hexagonal PbI2 (space group #186) by PBE+D3(BJ) -> lattice parameter a 4.548 Å, c 27.86 Å; vs measured: c = 13.958 Å (4-layer polytype)